Compound  Space group  Functional  Atomic volume [Å^3/atom]  experimental value
TbPt3Ge4  R-3m  DFT-r2SCAN  19  -
AsLaOTi  P4/nmm, no. 129  DFT-r2SCAN  20  -
CsCu2Br3  Cmcm  r2SCAN+rVV10  28  volume = 29.52 Å³/atom (diffraction)
BPrPt4  P6/mmm, no. 191  DFT-r2SCAN  17  -